{"formula": "PdO2F2", "sg": "P-1, No. 2", "case": "under biaxial strain of +2.4% in the (100) plane", "xc": "HSE06+D3(BJ)", "calculated minimum vertical band gap [eV]": 2.129}
{"formula": "ordered Bi2S0.5Te2.5", "sg": "Cm, No. 8", "case": "under +2.25% shear between [010] and [001]", "xc": "HSEsol", "calculated minimum vertical band gap [eV]": 0.796}
{"formula": "Hg2GeTe4", "sg": "I-4, No. 82", "case": "under biaxial strain of -2% in the (100) plane", "xc": "DFT-PBEsol", "calculated minimum vertical band gap [eV]": 0.152, "expt.": "unstrained Hg2GeTe4 (I-4): band gap 0.4 eV (polycrystal, Goldsmid-Sharp estimate from the measured Seebeck maximum)"}
{"formula": "C3HClS3", "sg": "P21/c, No. 14", "xc": "rVV10", "calculated minimum vertical band gap [eV]": 2.140}
{"formula": "CH6F6N3As", "sg": "R-3m, No. 166", "case": "at 1.5 gigapascals", "xc": "DFT (LDA)", "calculated minimum vertical band gap [eV]": 2.892}
{"formula": "Mg2SiS4", "sg": "P-3m1, No. 164", "case": "[11-20] axis strained uniaxially by +2%", "xc": "hybrid DFT (HSE06)", "calculated minimum vertical band gap [eV]": 3.313, "hole eff. mass (directional harmonic avg.) [mₑ]": 1.892, "strain energy [meV/atom]": 1.049, "uniaxial stress σ (positive in tension) [GPa]": 1.059}
{"formula": "C4H5BrIN3", "sg": "P-1, No. 2", "xc": "DD-r2SCANH", "calculated minimum vertical band gap [eV]": 4.386}
{"formula": "C2H6Zn", "sg": "P21/c, No. 14", "case": "at the lattice parameters of C2H6Cd", "xc": "mTASK", "calculated minimum vertical band gap [eV]": 7.027}